DFT results

| crystal | space group | system | method | remark | result | measured |
|---|---|---|---|---|---|---|
| Mo₆Nb | R3̄m | biaxially strained by +2.4% in the (0001) plane | HLE17 | - | DOS near EF (about ±0.2 eV) 0.617 states/eV per atom | - |
| Cu₃Rh₅ | Cmmm | at the lattice parameters of Pt₅Cu₃ | DFT (PBEsol) | - | DOS near EF (about ±0.2 eV) 1.575 states/eV per atom; isotropic shear modulus μ (Hill approximation) 67.00 GPa; Young's modulus (Voigt–Reuss–Hill average) 177.0 GPa; isotropic Poisson ratio (VRH) 0.321; longitudinal wave speed cL in a polycrystal 4.886 km/s; polycrystalline transverse sound velocity 2.509 km/s | - |
| Ti3Mo5 | Cmmm | - | BEEF-vdW | - | DOS near EF (about ±0.2 eV) 1.303 states/eV per atom | - |
| PtPd₂CoTe₆ | R3̄ | external pressure of 0.5 GPa | r2SCAN+rVV10 | doubtful | DOS near EF (about ±0.2 eV) 0.455 states/eV per atom | - |
| PtNbTiSi₃ | Amm2 | - | DFT (r2SCAN) | - | DOS near EF (about ±0.2 eV) 0.411 states/eV per atom | - |
| Ni4RhAl5 | P4/mmm | - | MS-PBEl | - | DOS near EF (about ±0.2 eV) 0.381 states/eV per atom | - |
| NiPtFe₃Mn | Pmm2 | external pressure of 7.5 GPa | rev-vdW-DF2 | doubtful | DOS near EF (about ±0.2 eV) 1.046 states/eV per atom; spin polarization near the Fermi level -12.20 %; largest single-site spin moment (m_max) 2.461 μ_B | - |
| PdRuP | F4̄3m | - | MS1 | - | DOS near EF (about ±0.2 eV) 0.357 states/eV per atom; average Fermi velocity 7.930 10⁵ m/s | - |
| γ-FeSi₂ | - | - | AM05+SOC | - | DOS near EF (about ±0.2 eV) 0.861 states/eV per atom | - |
| Sn₂CuNiPd₄ | Pmmm | shear strain of +3% between the [010] and [001] directions | hybrid DFT (HSE06) | - | DOS near EF (about ±0.2 eV) 0.305 states/eV per atom; elastic strain energy 2.828 meV atom⁻¹; τ 2.047 GPa | - |
| Br | I4/mmm | - | r2SCAN+rVV10 | - | DOS near EF (about ±0.2 eV) 0.407 states/eV per atom; average Fermi velocity 13.37 10⁵ m/s | - |
| FeCeGe₂ | Cmcm | at the lattice parameters of CeFeSi₂ | hybrid DFT (HSE06) | doubtful: the k-mesh, or the interpolation on it, may be too coarse | DOS near EF (about ±0.2 eV) 0.597 states/eV per atom | - |
| WN | F4̄3m | - | LAK | - | DOS near EF (about ±0.2 eV) 0.909 states/eV per atom; average Fermi velocity 4.675 10⁵ m/s | - |
| PtNb2Se6 | C2/m | -0.8% biaxial strain in the (010) plane | GFN1-xTB (tight binding) | - | DOS near EF (about ±0.2 eV) 0.435 states/eV per atom | - |
| Ga₅NiLu | P4/mmm | - | DFT-LDA | - | DOS near EF (about ±0.2 eV) 0.377 states/eV per atom | - |
| MoCu₂Cl₆ | R3̄ | - | TM | - | DOS near EF (about ±0.2 eV) 0.481 states/eV per atom; spin polarization near the Fermi level 99.89 %; largest single-site spin moment (m_max) 1.893 μ_B | - |
| Al₄Co₂Sc₃ | P6̄ | AFM, alternating (0001) planes | TPSS | - | DOS near EF (about ±0.2 eV) 0.556 states/eV per atom; spin polarization near the Fermi level -5.55 %; largest single-site spin moment (m_max) 0.626 μ_B | - |
| Au₂LiF₆ | P321 | - | DFT (PBEsol) | - | DOS near EF (about ±0.2 eV) 0.373 states/eV per atom | - |
| HfV3Pb2C2 | P3m1 | - | DFT (r2SCAN) | - | DOS near EF (about ±0.2 eV) 0.541 states/eV per atom | - |
| SnNi₂Pd | P4/mmm | - | v2-sregTM | - | DOS near EF (about ±0.2 eV) 0.595 states/eV per atom; average Fermi velocity 1.732 10⁵ m/s | - |
| NbVNi8 | Pmmm | - | SG4 | - | DOS near EF (about ±0.2 eV) 1.485 states/eV per atom | - |
| CrCl₃ | Pm3̄m | at the lattice parameters of MoCl₃ | PBEsol+SOC | - | DOS near EF (about ±0.2 eV) 1.297 states/eV per atom; largest single-site spin moment (m_max) 2.885 μ_B; max. abs. orbital moment on a single atom 0.086 μ_B | CrCl3 (R-3): ordered moment = 2.86 μB (for Cr, at 5.5 K, by neutron diffraction, on a single crystal) |
| MoTa₇ | I4/mmm | - | LAK | - | DOS near EF (about ±0.2 eV) 1.117 states/eV per atom | - |
| B₅NAs₄ | R3m | - | GFN1-xTB (tight binding) | - | DOS near EF (about ±0.2 eV) 0.030 states/eV per atom | - |